{"compound": "yttrium orthoaluminate", "space_group": "R-3", "method": "MACE-MPA-0+D3(BJ) (machine-learned potential)", "elastic constant C44 [GPa]": 75.91, "Poisson's ratio (Hill average)": 0.322, "longitudinal speed of sound in a polycrystal [km/s]": 7.544, "transverse speed of sound in a polycrystal [km/s]": 3.867, "elastic Debye temperature [K]": 574.0, "observed": "YAlO3 (Pnma): longitudinal speed of sound 8.13 km/s (at room temperature, from the elastic moduli and density); YAlO3 (perovskite structure, Pnma): transverse speed of sound 4.57 km/s (polycrystal)"}
{"compound": "W2Se3Te", "space_group": "P3m1", "method": "GW (G₀W₀@PBE)", "calculated smallest direct gap [eV]": 1.566}
{"compound": "IrAgCu2", "space_group": "P2/m", "method": "PET-OMat-S (machine-learned potential)", "remark": "without LO-TO splitting", "highest zone-center phonon frequency [cm-1]": 235}
{"compound": "YSc2In2N5", "space_group": "R3m", "method": "LAK", "calculated smallest direct gap [eV]": 1.764}